{"compound": "monoclinic lutetium telluride LuTe2", "space_group": "C2/m, monoclinic", "method": "DFT-HSE06", "calculated bandgap [eV]": 1.47}
{"compound": "trigonal Bi7AlO6(BO3)4", "space_group": "P-3, trigonal", "system": "non-spin-polarized", "method": "r2SCAN+rVV10", "volume [Å³/atom]": 14.2}
{"compound": "trigonal PdGeTeO6", "space_group": "P312, trigonal", "method": "DFT-r2SCAN", "ΔH_f [eV/atom]": -1.12}
{"compound": "Ho2Cu2O5", "space_group": "Pna21", "method": "DFT-r2SCAN", "bulk modulus B_0 [GPa]": 136}
{"compound": "BiInSe2", "space_group": "C2/m", "method": "r2SCAN+rVV10", "density [g/cm^3]": 6.63, "ΔE vs. competing phases [meV/atom]": 42, "crystal binding energy relative to isolated atoms [eV/atom]": 3.13, "Fermi-level density of states [per eV per atom]": 0.02}
{"compound": "Mn3CoIr24", "space_group": "R-3m", "method": "DFT-r2SCAN", "remark": "the magnetic order is undecided", "maximum local magnetic moment [μB]": 3.47, "net magnetization [T]": 0.00, "absolute value of the spin polarization at E_F [%]": 0.00, "energy of the lowest non-ferromagnetic order relative to the ferromagnetic state [meV per magnetic atom]": -116}
{"compound": "orthorhombic thorium iron germanide ThFe10Ge2", "space_group": "Immm, orthorhombic", "method": "DFT-r2SCAN", "volume [Å³/atom]": 13.7}
{"compound": "LaCuO3", "space_group": "Pm-3m", "system": "(110) surface", "method": "DFT-r2SCAN", "work function [eV]": 5.87}
{"compound": "Sb2Se2S", "space_group": "P-3m1", "system": "(0001) surface", "method": "r2SCAN+rVV10", "surface energy [J m⁻²]": 0.15}
{"compound": "MgCu", "space_group": "Pm-3m", "system": "(111) surface", "method": "DFT-r2SCAN", "work function [eV]": 3.78}
{"compound": "Cs2SrSnI6", "space_group": "C2/m", "method": "DFT-r2SCAN", "ΔH_f [eV/atom]": -1.48}
{"compound": "Mn7Rh8Sb", "space_group": "Pm-3m", "method": "r2SCAN+rVV10", "volume [Å³/atom]": 14.2}
{"compound": "LiPaUO6", "space_group": "P3112", "method": "DD-r2SCANH with spin-orbit coupling", "difference between the lowest direct and fundamental band gaps (E_dir − E_g) in DD-r2SCANH [eV]": 0.02}
{"compound": "monoclinic SrSb2Te4", "space_group": "P21/m, monoclinic", "method": "DFT-r2SCAN", "net spin moment [Bohr magnetons per atom]": 0.00}
{"compound": "monoclinic iron cobalt silicide FeCoSi2", "space_group": "P21, monoclinic", "method": "derived from the RPA on the volume (on r2SCAN's orbitals)", "density (RPA) [g/cm^3]": 6.46}
{"compound": "orthorhombic manganese ruthenium arsenide MnRuAs", "space_group": "Pnma, orthorhombic", "experiment": "MnRuAs (P-62m): saturation moment per atom = 1.32 μB (powder, saturation magnetization)", "method": "DFT-r2SCAN", "net spin moment [Bohr magnetons per atom]": 0.00}
{"compound": "monoclinic V3As2Se3", "space_group": "Pm, monoclinic", "method": "r2SCAN+rVV10", "volume [Å³/atom]": 19.4}
{"compound": "(0 6 1) orthorhombic YFeGeSi surface", "space_group": "Cmcm, orthorhombic", "method": "DFT-r2SCAN", "work function [eV]": 4.00}
{"compound": "orthorhombic LaY2PdAl3Si2", "space_group": "Amm2, orthorhombic", "method": "DFT-r2SCAN", "density [g/cm^3]": 5.08, "ΔE vs. competing phases [meV/atom]": 30, "crystal binding energy relative to isolated atoms [eV/atom]": 4.84, "Fermi-level density of states [per eV per atom]": 0.37}
{"compound": "rhombohedral Tl6Se2S", "space_group": "R-3, rhombohedral", "method": "HSE06+D3", "net spin moment [Bohr magnetons per atom]": 0.00}
{"compound": "rhombohedral hafnium manganese germanide Hf2Mn3Ge", "space_group": "R-3m, rhombohedral", "method": "DFT-r2SCAN", "net spin moment [Bohr magnetons per atom]": 0.27}
{"compound": "cubic Ti-V-Fe compound Ti2VFe", "space_group": "Fm-3m, cubic", "method": "DFT-PBEsol", "bulk modulus B_0 [GPa]": 161}
{"compound": "YAuF6", "space_group": "P4/ncc", "method": "r2SCAN+rVV10", "ΔH_f [eV/atom]": -2.84}
{"compound": "(1 0 0) orthorhombic BeB2C2 surface", "space_group": "Pmmn, orthorhombic", "method": "DFT-r2SCAN", "surface energy [J m⁻²]": 1.02}